Crystal	Symmetry	Case	Functional	Remark	V/N [Å³/atom]	expt.
Sn₂ZrHf₂Se₁₀	P3̄m1	-	r²SCAN+D3(BJ)	-	25.7	-
C₈H₈Br₄	P2₁/c	under an applied pressure of 1 GPa	PET-OMat-S+D3(BJ) (machine-learned potential)	-	12.2	C8H8Br4 (P21/c) at ambient pressure: volume 13.40 Å³/atom (173 K, diffraction)
Al₂CrNb₃C₂	P3m1	-	vdW-DF-cx	-	13.7	-
Al₇Cu₆Co	P2/m	-	DFT (PBEsol)	-	12.6	-
Zr3AlN	Cmcm	+1.5% uniaxial strain along [001]	r2SCAN meta-GGA	-	17.6	-
CoMnC₂	Amm2	under an applied pressure of 6 GPa	HSE06 hybrid DFT	-	8.4	-
CoKSe₂	C2/c	-	DFT (PBEsol)	not the ground state	23.9	-
VRb₂FrTe₄	I4̄2m	-	HSE06 hybrid DFT	-	45.6	-